Formula & Space group & System & Functional & Remark & Result & measured \\
\hline
Au$_{3}$InPd$_{4}$ & No. 164 & - & PET-MAD-S 1.6 (machine-learned potential) & - & elastic constant C11 96.44 GPa; elastic constant C12 138.6 GPa; elastic constant C13 101.3 GPa; elastic constant C33 174.2 GPa; elastic constant C44 53.31 GPa & - \\
HfZr$_{4}$Se$_{10}$ & No. 166 & - & MACE-MPA-0 (machine-learned potential) & - & elastic constant C11 70.80 GPa; elastic constant C12 82.25 GPa; elastic constant C13 77.20 GPa; elastic constant C33 123.2 GPa; elastic constant C44 33.19 GPa & - \\
Rb$_{2}$PtGe$_{2}$ & No. 164 & - & PBE & doubtful: the cell is unstable against strain in DFT & elastic constant C11 -1.03 GPa; elastic constant C12 26.84 GPa; elastic constant C13 1.60 GPa; elastic constant C33 175.3 GPa; elastic constant C44 -7.08 GPa & - \\
HfTaAl$_{2}$ & No. 156 & - & PET-MAD-S 1.6 (machine-learned potential) & - & elastic constant C11 127.6 GPa; elastic constant C12 162.8 GPa; elastic constant C13 63.28 GPa; elastic constant C33 249.1 GPa; elastic constant C44 21.00 GPa & - \\
B2 AuZn & Pm-3m & - & SevenNet-l3i5 (machine-learned potential) & - & elastic constant C11 116.3 GPa; elastic constant C12 126.4 GPa; elastic constant C44 9.25 GPa & C11 147.4 GPa (single crystal, experiment), C12 133.9 GPa (single crystal, experiment), C44 66.6 GPa (single crystal, 0 K, resonant ultrasound spectroscopy) \\
NiAgCuAl & No. 216 & - & PET-OMat-S (machine-learned potential) & - & elastic constant C11 126.5 GPa; elastic constant C12 138.6 GPa; elastic constant C44 74.03 GPa & - \\
CrSi2-type WAl2 & P6222 & - & PBEsol & doubtful: the cell is unstable against strain in DFT & elastic constant C11 295.1 GPa; elastic constant C12 95.39 GPa; elastic constant C13 86.23 GPa; elastic constant C33 391.0 GPa; elastic constant C44 -132.6 GPa & - \\
barium zirconium sulfide (BaZrS$_{3}$) & No. 194 & - & PBE & doubtful: the cell is unstable against strain in DFT & elastic constant C11 72.80 GPa; elastic constant C12 28.18 GPa; elastic constant C13 11.40 GPa; elastic constant C33 112.2 GPa; elastic constant C44 -13.54 GPa & - \\
ZrSiO4 & F-43m & on the lattice of TiSiO4 & PET-MAD-S 1.6 (machine-learned potential) & - & elastic constant C11 198.4 GPa; elastic constant C12 205.3 GPa; elastic constant C44 -4.45 GPa & - \\
AgCdN & No. 194 & - & PET-OMat-S (machine-learned potential) & - & elastic constant C11 -271.5 GPa; elastic constant C12 534.7 GPa; elastic constant C13 54.25 GPa; elastic constant C33 57.53 GPa; elastic constant C44 5.15 GPa & - \\
CuCoNiAl & No. 216 & - & PET-OMat-S (machine-learned potential) & not the ground state & elastic constant C11 157.1 GPa; elastic constant C12 164.6 GPa; elastic constant C44 124.6 GPa & - \\
In$_{2}$Ga$_{2}$As$_{3}$F$_{3}$ & No. 146 & - & PET-MAD-S 1.6 (machine-learned potential) & - & elastic constant C11 84.14 GPa; elastic constant C12 40.62 GPa; elastic constant C13 18.46 GPa; elastic constant C33 35.76 GPa; elastic constant C44 -7.92 GPa & - \\